Simulation summary

Ga3AlPAs3 (P3m1), neutral Ga vacancy (next to 3 As and 1 P), 32-atom cell | DFT-HSE06 (remark: doubtful: a hybrid seldom loses a moment, so this one has probably kept a false state from its start) | calculated largest eigenvalue gap in the neighborhood of the Fermi level 1.281 eV | calculated energy gap between occupied and unoccupied states 0.000 eV | total spin magnetic moment of the cell 0.000 Bohr magnetons | largest on-site spin moment 0.000 Bohr magnetons
Mg4Zn4S5Se3 (P3m1) | DFT-HSE06 | calculated largest eigenvalue gap in the neighborhood of the Fermi level 2.817 eV | calculated energy gap between occupied and unoccupied states 2.817 eV
CsSiTe3 (Cc) | DFT (LDA) | calculated largest eigenvalue gap in the neighborhood of the Fermi level 1.208 eV | calculated energy gap between occupied and unoccupied states 1.208 eV
O4ScV (Cmcm, no. 63) | HISS+SOC | calculated largest eigenvalue gap in the neighborhood of the Fermi level 5.566 eV | calculated energy gap between occupied and unoccupied states 5.566 eV [experiment: O4ScV (I41/amd): optical gap 3.49 eV (77 K, lowest band of the luminescence excitation spectrum)]
MgS3Zn2 (P31m, no. 157), selenium replacing sulfur (next to 4 Zn), 1 of 18 replaced | WC | calculated largest eigenvalue gap in the neighborhood of the Fermi level 2.482 eV | calculated energy gap between occupied and unoccupied states 2.482 eV
IrNaS2 (P-3m1, no. 164), neutral iridium vacancy defect, cell size N_atoms = 36 | DFT-HSE06 | calculated largest eigenvalue gap in the neighborhood of the Fermi level 1.689 eV | calculated energy gap between occupied and unoccupied states 0.000 eV
Cs2SbSnH (P-1), neutral Sb interstitial, 30-atom cell | DFT-PBEsol (remark: doubtful: the moment doesn't fit the electron count, so bands are partly filled on this k-mesh) | calculated largest eigenvalue gap in the neighborhood of the Fermi level 0.599 eV | calculated energy gap between occupied and unoccupied states 0.000 eV
Al3As3In4P4 (P1, no. 1) | DFT-r2SCAN | calculated largest eigenvalue gap in the neighborhood of the Fermi level 1.467 eV | calculated energy gap between occupied and unoccupied states 1.467 eV
ordered Mg0.5Cd0.5S (P-4m2, no. 115), neutral sulfur vacancy defect, cell size N_atoms = 32 | DFT-PBEsol | calculated largest eigenvalue gap in the neighborhood of the Fermi level 2.117 eV | calculated energy gap between occupied and unoccupied states 2.117 eV
Ba3F3N (P2_1/m, no. 11), phosphorus replacing nitrogen, 1 of 4 replaced | optB88-vdW | calculated largest eigenvalue gap in the neighborhood of the Fermi level 1.307 eV | calculated energy gap between occupied and unoccupied states 1.307 eV
Zr2TiS6 (P-3m1) | r2SCAN+D3(BJ)-ATM | calculated largest eigenvalue gap in the neighborhood of the Fermi level 0.651 eV | calculated energy gap between occupied and unoccupied states 0.651 eV
Pt4Sb4Zr3 (I-42m, no. 121), neutral zirconium vacancy defect (site 1 of 2), cell size N_atoms = 33 | DFT-r2SCAN | calculated largest eigenvalue gap in the neighborhood of the Fermi level 0.557 eV | calculated energy gap between occupied and unoccupied states 0.000 eV